Computed values

Experimentally, BiTeI (P3m1) has a highest zone-centre phonon of 150 cm⁻¹ (trigonal layered ambient-pressure phase, single crystal, polarised Raman spectroscopy). Calculations on BiTeI in P3m1 with HSEsol (remark: without LO-TO splitting) yield a highest phonon wavenumber at q = 0 (without LO–TO splitting) of 156 cm^-1.
Measurements on HgTe (F-43m) find a C44 of 22.2 GPa. Calculations on zinc-blende HgTe with revPBE yield a C33 of 39.5 GPa, a C44 of 18.4 GPa and a C66 of 18.4 GPa.
Experimentally, CaO (Fm-3m) has an electronic permittivity of 3.3 (rock-salt). With B3LYP, we obtain for rock-salt CaO in Fm-3m a high-frequency dielectric constant of 3.32.
In experiments on LiCoO2 (R-3m), a = 2.816, c = 14.08 Å (powder X-ray diffraction). Calculations on layered LiCoO2 in R-3m with r²SCAN0 yield a unit cell dimension a of 2.781 Å and a cell length c of 13.934 Å.
Calculations on half-Heusler TiCoSb in F-43m with revPBE yield a C33 of 249 GPa, a C44 of 66.5 GPa and a C66 of 66.5 GPa.
Calculations on ThCr2Si2-type BaPd2As2 with HSEsol yield an average volume per atom of 20.2 Å³/atom.
With r2SCAN, we obtain for eulytine-type Bi4Ge3O12 a cohesive energy per atom of 4.45 eV/atom.
With vdW-DF2, we obtain for Cs2Ba3(P2O7)2 in P212121 a ΔH_f of -2.76 eV/atom.
Experiment gives Li3N (P6/mmm) a volume of 11.36 Å³/atom (diffraction). Calculations on Li3N in P6/mmm with vdW-DF2 yield an average volume per atom of 11.2 Å³/atom.
In experiments on Ba2YCu4O8 (Cmmm), a = 3.869, b = 27.201, c = 3.839 Å (diffraction, on the paper's own axes). Calculations on YBCO-124 (Ba2YCu4O8) with LAK yield a unit cell dimension a of 3.906 Å, a b-axis lattice constant of 27.531 Å and a cell length c of 3.902 Å.
Calculations on alunite (KAl3(SO4)2(OH)6) with AM05 yield a v_L of 6.44 km/s, a transverse sound velocity v_t of 4.07 km/s and a θ_D of 612 K.
As measured, ScF3 (Pm-3m) has a = 4.014 Å (295 K, powder X-ray diffraction). Calculations on ScF3 in Pm-3m with PBE yield a unit cell dimension a of 4.063 Å.
In experiments on KN3 (I4/mcm), the volume is 16.62 Å³/atom (diffraction). With r²SCAN+D4, we obtain for tetragonal KN3 in I4/mcm an average volume per atom of 16.1 Å³/atom.
In experiments on Co (P63/mmc), the ordered moment is 1.71 μB (powder, for Co). Calculations on hcp Co in P63/mmc with vdW-DF2 yield a spin moment of cobalt of 1.69 μB.
With r²SCAN+D4, we obtain for LiGdF4 in I41/a a ΔH_f of -4.02 eV/atom.
As measured, BiOI (P4/nmm) has a band gap of 1.89 eV. Calculations on tetragonal BiOI in P4/nmm with B3LYP (remark: it relaxed far from the starting structure) yield a calculated band gap E_g of 2.51 eV.
Calculations on YCu2 in Imma with optB86b-vdW yield a shear modulus (isotropic average) of 23.1 GPa, an isotropic modulus of elasticity E of 63.9 GPa, an aggregate Poisson's ratio of 0.382, a C11 of 137 GPa, a C12 of 63.4 GPa and a C13 of 94.3 GPa.
In the lab, CaWO4 (I41/a) shows a highest zone-centre phonon of 911 cm⁻¹ (room-temperature Raman scattering). With PET-MAD, harmonic, on a structure that the potential relaxed and DFT didn't, we obtain for tetragonal CaWO4 (remark: without LO-TO splitting) a highest phonon wavenumber at q = 0 (without LO–TO splitting) of 935 cm^-1.
With r2SCAN, we obtain for full-Heusler Ru2VGe a unit cell dimension a of 5.983 Å.
When CsNbB2O6 (Pmn21) is measured, the volume is 14.58 Å³/atom (diffraction). With BEEF-vdW, we obtain for CsNbB2O6 in Pmn21 an average volume per atom of 15.5 Å³/atom.
In the lab, ZrCr2 (Fd-3m) shows a = 7.193 Å (MgCu2 type). Calculations on C15 ZrCr2 in Fd-3m with RPBE yield a unit cell dimension a of 7.186 Å.
As measured, YbS (Fm-3m) has a zone-centre TO phonon of 199 cm⁻¹ (IR). With optB86b-vdW, we obtain for rock-salt YbS in Fm-3m a TO(Γ) frequency of 232 cm^-1.
With revTPSS, we obtain for CuF in F-43m a net magnetization of 0.04 Bohr magnetons per atom.
Measurements on Zn2P2S6 (C2/m) find a = 5.97 Å (on the paper's own axes). With r²SCAN-L, we obtain for Zn2P2S6 in C2/m a unit cell dimension a of 5.973 Å, a b-axis lattice constant of 10.351 Å, a cell length c of 6.949 Å and a β of 106.50 deg.